Simulation summary

| Formula | Symmetry | Case | Functional | Remark | Result | experiment |
|---|---|---|---|---|---|---|
| chromium(III) selenide (Cr$_{2}$Se$_{3}$) | P-31c | - | r2SCAN | metallic, and in good metals electrons carry most of the heat | bulk over shear modulus 1.47; longitudinal sound speed 4.63 km/s; transverse sound speed 2.76 km/s; mean sound speed 3.06 km/s; Debye temperature 333 K; minimum lattice thermal conductivity 0.76 W/(m K) | Cr2Se3 (R-3): longitudinal speed of sound 4.1 km/s, transverse speed of sound 2.5 km/s (polycrystal, quoted from Zhang et al.) |
| BaNiIrZn | R3m | iridium-193 Mössbauer spectra | r2SCAN | - | isomer shift against Ir metal (Ir) 0.86 mm/s | - |